DFT results

compound & symmetry & case & theory & remark & result & measured \\
\hline
ordered Ga₀.₈Al₀.₂As(100) & No. 44 & 4.0 Å film & optB88-vdW & doubtful: it includes the strain energy of another functional's geometry & surface energy 0.65 J m-2 & - \\
NbMnPd₁₄ & No. 123 & - & r2SCAN+rVV10 & - & near-Fermi-level density of states (DOS, window half-width ≈ 0.4 eV) 0.923 states/eV per atom; spin polarization near EF -5.82 %; largest on-site spin moment 4.231 μ_B & - \\
orthorhombic perovskite lanthanum gallate & - & Al_Ga, 12.5% Al & HSE06 hybrid DFT & - & calculated widest gap in the density of states around EF 5.653 eV; calculated gap between the highest occupied and lowest unoccupied levels 5.653 eV & undoped LaGaO3 (Pnma): band gap = 4.4 eV \\
Pt₆Ni₅Al & No. 12 & - & HSE12 & - & total magnetic moment per atom 0.66 μB per atom & - \\
LaYAg2 & P4/mmm & (110) surface, 10.3 Å film & r2SCAN meta-GGA & - & mean nearest-neighbor separation 3.025 Å; geometric slab thickness excluding atomic radii 8.068 Å; minimum nearest-neighbour distance 2.951 Å & - \\
Ba₂Ag₂Se₃ & No. 2 & V_Se⁰ (3-fold site), 28-atom cell, from the pure elements & r2SCAN meta-GGA & - & energy of formation 3.22 eV & - \\
Zr₃Co₂PdAl₃(101̄0) & No. 189 & 6.0 Å film & DFT-LDA & - & work function 3.80 eV & - \\
Fe₂NiAs(110) & No. 82 & 12.9 Å film & HSE06 hybrid DFT & doubtful & work function 4.29 eV & - \\
Ga₃Al₂P₂Sb₃ & No. 160 & Ga_Al⁰ (next to 3 P and 1 Sb), 30-atom cell & HSE06 hybrid DFT & doubtful: the average over energy may be far from the value at the Fermi level itself, and can even change the other way & near-Fermi-level density of states (DOS, window half-width ≈ 0.4 eV) 0.020 states/eV per atom & - \\
LaAg₄Sn & No. 216 & V_La⁰, 24-atom cell & OFR2 & - & near-Fermi-level density of states (DOS, window half-width ≈ 0.4 eV) 0.312 states/eV per atom & - \\
Y₂PtAg & No. 123 & Ag_Pt⁰, 32-atom cell, from the pure elements & r2SCAN meta-GGA & - & energy of formation 1.89 eV & - \\
Mo3S2SeTe3 & Cm & In substituting for Mo (next to 1 S, 2 Se and 3 Te), 1 in 15 & HSE06 hybrid DFT & - & calculated widest gap in the density of states around EF 0.703 eV; calculated gap between the highest occupied and lowest unoccupied levels 0.703 eV; total magnetization of the cell 3 μ_B; largest on-site spin moment 0.459 μ_B & - \\
CoPSe (cobalt phosphoselenide) & No. 61 & - & WC & - & calculated E_gap 0.71 eV & - \\
Ba₂CaYTe₄ & No. 10 & La_Y, 1 in 4 & MACE-MPA-0 (machine-learned potential) & - & substitution energy -0.49 eV & - \\
ordered Bi₂S₀.₅Te₂.₅ & No. 8 & - & r2SCAN+D3(BJ) & - & mean atomic volume 33.6 Å^3/atom & - \\
CrPt₁₂Sn₃ & No. 123 & Ni_Pt (site 2 of 5), 1 in 24 & DFT (PBEsol) & - & near-Fermi-level density of states (DOS, window half-width ≈ 0.4 eV) 0.675 states/eV per atom; spin polarization near EF 39.10 %; total magnetization of the cell 5.69 μ_B; largest on-site spin moment 2.783 μ_B & - \\